We ran DFT (r2SCAN) on BaSbS in P4/nmm and found that its V/N is 33 Å³/atom.

When Nb₃B₃C in Cmcm is calculated with DFT (r2SCAN), the V/N is 10 Å³/atom. In the lab, it shows a volume of 10.47 Å³/atom (diffraction).

When (H3O)Br·H2O in Cm is calculated with r²SCAN+rVV10, the V/N is 11 Å³/atom.

When RuOF3 in Cc is calculated with hybrid DFT (HSE06), the V/N is 13 Å³/atom.